Compound & Symmetry & System & Theory & Remark & Result & observed \\
\hline
AgInI$_{2}$ & - & atomically thin sheet & HSE06@PBE & - & VBM depth below vacuum 5.94 eV & - \\
Cu4O3 & I41/amd & +3.6% biaxial strain in the (001) plane & DFT (LDA) & - & computed energy band gap 0.00 eV & Cu4O3 (I41/amd): optical gap 1.37 eV (the onset of strong absorption, above a weaker tail, at room temperature, by optical absorption, on a film) \\
ordered CdS$_{0.25}$Se$_{0.25}$Te$_{0.5}$ & Pm & +3% (001) biaxial strain, out-of-plane dimension fixed & DFT-PBEsol & - & lowest zone-center optical phonon frequency (negative if imaginary) 31.21 cm⁻¹ & - \\
AlCo & R-3m & - & DFT-PBE & - & net spin moment 0.31 Bohr magnetons per atom & - \\
Co4Pd & Cmcm & - & MEAM (force field) & - & average volume per atom 11.9 Å³ per atom & - \\
Li$_{2}$NbBiO$_{6}$ & R-3 & -3% (11-20) biaxial strain, out-of-plane dimension fixed & DFT-PBE & - & computed lowest direct band-gap energy E$_{dir}$ 2.056 eV & - \\
NiSi & Pmmn & - & DFT-PBEsol & - & average volume per atom 11.3 Å³ per atom & NiSi (Pnma): volume 12.10 Å³/atom (diffraction) \\
LiAgH3 & R3c & - & PET-MAD-S 1.6 (machine-learned potential) & - & Hill shear modulus 23.45 GPa; VRH Young's modulus 60.51 GPa; second-order elastic constant C$_{11}$ 80.35 GPa; second-order elastic constant C$_{12}$ 34.31 GPa; second-order elastic constant C$_{13}$ 33.87 GPa; second-order elastic constant C$_{33}$ 69.10 GPa & - \\
ScNbP$_{2}$I$_{2}$ & Pm & - & PBE+D3(BJ) & - & directionally averaged hole effective mass (harmonic mean) 0.541 m_e; Hill shear modulus 13.99 GPa; VRH Young's modulus 34.80 GPa; polycrystalline Poisson's ratio ν (Hill average) 0.244 & - \\
rock-salt InN & Fm-3m & - & WC & - & bulk modulus B 178 GPa & bulk modulus 170 GPa \\
IrMoO5 & Amm2 & +3% biaxial strain in the (001) plane & DFT-PBE & - & cell parameter a 3.898 angstrom; cell length b 4.062 angstrom; length of lattice vector c 12.34 angstrom; density 6.260 g/cm3; average nearest-neighbor distance 1.929 angstrom; minimum distance from O to its nearest neighbors 1.780 angstrom & - \\
KLi$_{6}$BiO$_{6}$ & R-3m & +1% strain applied along the [1-100] axis & PBE+D4 & - & average volume per atom 11.1 Å³ per atom & unstrained KLi6BiO6 (R-3m): volume 10.65 Å³/atom (293 K, diffraction) \\
LiLaSn$_{2}$O$_{6}$ & Fm-3m & - & DFT-PBE & - & formation energy per atom -1.96 eV/atom & - \\
Ta$_{4}$AlC$_{3}$ MAX phase & - & - & DFT-r2SCAN & - & formation energy per atom -0.68 eV/atom & - \\
ordered Sr$_{0.5}$Ca$_{0.5}$Mg$_{2}$ & P6$_{3}$mc & - & PET-OMat-S (machine-learned potential) & - & formation energy per atom -0.10 eV/atom & - \\
Pd$_{3}$Cu$_{3}$Al$_{2}$ & R-3m & 4 GPa & LAK & - & computed energy band gap 0.00 eV & - \\
InB$_{3}$N$_{4}$ & P3m1 & - & DFT-r2SCAN & doubtful: the gap is so narrow that the bands may be crossed or inverted & computed energy band gap 0.14 eV & - \\
TiSiO$_{4}$ & Cmmm & - & SevenNet-l3i5+D3(BJ) (machine-learned potential) & - & Hill shear modulus 136.2 GPa; VRH Young's modulus 342.2 GPa; polycrystalline Poisson's ratio ν (Hill average) 0.256; isotropic aggregate V$_{P}$ 9.912 km/s; v$_{t}$ (polycrystal) 5.675 km/s; Debye temperature derived from elastic moduli 897.1 K & - \\
Pb2SeTe & R-3m & - & DFT-PBEsol & - & formation energy per atom -0.45 eV/atom & - \\
A15 Nb$_{3}$Si & - & 8 GPa & DFT-PBEsol & - & electronic DOS in a window of about ±0.2 eV centered on the Fermi energy 1.214 states/eV per atom & - \\
ordered Ge$_{1.5}$Si$_{1.5}$N$_{4}$ & Pm & -1.5% strain applied along the [100] axis & DFT-PBEsol & - & longest N–neighbour distance in the first coordination sphere 1.852 angstrom; average strain perpendicular to the loading direction 0.429 % & - \\
CuS & P6$_{3}$mc & - & DFT-PBEsol & - & average volume per atom 16.7 Å³ per atom & CuS (P63/mmc): volume 17.04 Å³/atom (diffraction) \\
TiSiC2 & R3m & -2% biaxial strain in the (0001) plane & DFT-r2SCAN & - & strain energy 12.78 meV per atom; ⟨σ$_{∥}$⟩ (tension positive) -9.063 GPa & - \\
GeSi$_{5}$C$_{6}$ & P3m1 & 2 GPa & DFT-PBE & - & computed lowest direct band-gap energy E$_{dir}$ 3.111 eV & - \\
beta-Si$_{3}$N$_{4}$ & P6$_{3}$/m & 4 GPa, relaxed from the P63 structure & GFN1-xTB (tight binding) & - & computed energy band gap 4.98 eV & Si3N4 (amorphous) at ambient pressure: band gap 5.0 eV (stoichiometric) \\
ordered BaZr$_{0.5}$Ti$_{0.5}$O$_{3}$ & Amm2 & (100)-plane biaxial strain: -2% & DFT-PBE & - & lowest zone-center optical phonon frequency (negative if imaginary) 54.05 cm⁻¹ & - \\
AlSi$_{2}$S$_{6}$ & C222 & - & DFT-PBEsol & - & average volume per atom 27.3 Å³ per atom & - \\
BaPbHf$_{2}$O$_{6}$ & P4/mmm & (001)-plane biaxial strain: -2.4% & DFT-PBEsol & - & average electron effective mass 0.61 m_e & - \\
hexagonal BaCl$_{2}$ & - & - & PET-OMat-S+D3(BJ) (machine-learned potential) & - & Hill shear modulus 15.06 GPa; VRH Young's modulus 39.63 GPa; second-order elastic constant C$_{11}$ 56.89 GPa; second-order elastic constant C$_{12}$ 29.75 GPa; second-order elastic constant C$_{13}$ 24.75 GPa; second-order elastic constant C$_{33}$ 51.00 GPa & - \\
In3GaS4 & P3m1 & - & PBE+D3(BJ) & - & directionally averaged hole effective mass (harmonic mean) 0.292 m_e & - \\
Mn$_{5}$CuF$_{12}$ & Cmmm & - & PBE+U & - & cell parameter a 6.923 angstrom; cell length b 6.959 angstrom; length of lattice vector c 9.969 angstrom & - \\
ordered AgAl$_{0.5}$Ga$_{0.5}$Te$_{2}$ & I-4 & - & WC & - & average electron effective mass 0.07 m_e & - \\